compound	space group	case	theory	remark	result	expt.
HfTi3Zn2	P-3m1, No. 164	on the lattice of HfTi3Al2	hybrid DFT (HSE06)	-	theoretical E_gap 0.00 eV	-
CH2ClF	P21	at 2 GPa	r2SCAN+D3(BJ)	-	theoretical Eg (direct) 6.670 eV	-
B2PAs	I-42d, No. 122	+1.6% biaxial strain in the (100) plane	DFT (r2SCAN)	-	mean atomic volume 12.9 Å3/atom	-
Ca2CdZn2Te5	I-4m2, No. 119	-	HSEsol	-	mean atomic volume 34.6 Å3/atom	-
AgAl3As2Se2	P-4m2, No. 115	-	DFT (r2SCAN)	-	lattice constant a 3.988 Å; lattice parameter c 11.95 Å; mass per unit volume 4.338 g/cm³; mean nearest-neighbor separation 2.463 Å	-
PtCdAg2	P4mm, No. 99	-	DFT (r2SCAN)	-	ΔHf -0.13 eV per atom	-
NiPt3Si8	Pm-3m, No. 221	-	MS-B86bl	-	DOS within ~0.4 eV of EF 0.315 states/eV per atom	-
HfMoN2	Pmmn, No. 59	-	r2SCAN+SOC	-	DOS within ~0.2 eV of EF 0.509 states/eV per atom	-
LaAgCdAs2	P3m1, No. 156	-	hybrid DFT (HSE06)	-	mean atomic volume 24.3 Å3/atom	-
Zn2SnSiSb3P	P1	-	DFT (PBEsol)	-	arithmetic mean of the Voigt and Reuss shear moduli 30.65 GPa; Hill-averaged Young's modulus 78.03 GPa; ω_max(Γ) of the simulation cell 408.9 cm⁻¹; formation energy referenced to the I-4 phases of Zn2SnSiP4 and Zn2SnSiSb4 22.11 meV per atom; Hill-averaged Poisson ratio 0.273; longitudinal sound speed in the polycrystalline material 4.318 km s⁻¹	-
Zr4AsO2S	P-6m2, No. 187	-	HSEsol	-	DOS within ~0.2 eV of EF 0.546 states/eV per atom	-
HfTe	P4/nmm, No. 129	-	rVV10	-	mean atomic volume 25.8 Å3/atom	-
Sr2PtAl	R3m, No. 160	-	HISS	-	theoretical E_gap 0.00 eV	-
Ba2SeS2	C2/m, No. 12	-	r2SCAN+D4	-	mean atomic volume 31.0 Å3/atom	-
NbCo4Al	F-43m, No. 216	-	DFT (PBEsol)	-	bulk elastic modulus 241 GPa	-
Mg2GeSiN4	I-4	-	DFT (r2SCAN)	-	mean atomic volume 11.1 Å3/atom	-
PbHgSe2	R3m, No. 160	-	hybrid DFT (HSE06)	-	theoretical E_gap 1.07 eV	-
Ti5VC3N3	P3m1, No. 156	-	SG4	-	mean atomic volume 9.4 Å3/atom	-
pyrite-type SiN2	-	+1.5% uniaxial strain along [110], other dimensions held	DFT (r2SCAN)	-	energy relative to the unstrained structure 4.288 meV per atom; uniaxial normal stress (compression negative) 12.36 GPa	-
Cd2HgAsI3	Pm, No. 6	-	DFT (PBEsol)	doubtful	average ε∞ 6.963; direction-averaged n(0) 2.639	-
CoSnF6	R-3, No. 148	-	DFT (r2SCAN)	-	lowest optical phonon frequency at Γ (imaginary shown as negative) 125.8 cm⁻¹	-
PdSe2Br2Cl4	P-1, No. 2	at 4 GPa	HSE06+D3	-	mean atomic volume 23.8 Å3/atom	-
CdZnSeTe	P3m1, No. 156	-	DFT-LDA	-	mean atomic volume 27.4 Å3/atom	-
Ta2V2C3	R3m, No. 160	-	DFT (PBEsol)	-	DOS within ~0.2 eV of EF 0.529 states/eV per atom; arithmetic mean of the Voigt and Reuss shear moduli 114.8 GPa; Hill-averaged Young's modulus 302.9 GPa; C11 506.5 GPa; C12 174.9 GPa; C13 168.7 GPa	-
SrNi2As2	I4/mmm	+3% biaxial strain in the (100) plane	hybrid DFT (HSE06)	-	theoretical E_gap 0.00 eV	unstrained SrNi2As2 (I4/mmm): band gap = 0 eV (a metal, no gap)
VTi2SiC4	P3m1, No. 156	-	DFT (r2SCAN)	-	lattice constant a 3.212 Å; lattice parameter c 10.69 Å; mass per unit volume 3.874 g/cm³; mean nearest-neighbor separation 1.948 Å; d_min(Si–first shell) 1.878 Å; maximum first-shell bond length around silicon 1.946 Å	-
potassium calcium triiodide	R-3, No. 148	-	r2SCAN+rVV10	doubtful	me* 0.32 m0	-
BaMgAsBr	P4/nmm, No. 129	-	DFT-LDA	-	mean atomic volume 27.3 Å3/atom	-
Cd2AsI	I-42d, No. 122	-	hybrid DFT (HSE06)	-	mean atomic volume 34.4 Å3/atom	-
Mo2NbSb	P4_2/mmc, No. 131	-	DFT-LDA	-	mean atomic volume 16.5 Å3/atom	-
Cd3HgF8	Pm, No. 6	-	TM	-	formation energy referenced to the Pnma phases of HgF2 and CdF2 1.532 meV per atom	-
Be3CdSe2Te2	Fmm2, No. 42	-	hybrid DFT (HSE06)	doubtful: it includes the strain energy of another functional's geometry	ΔHf -0.62 eV per atom	-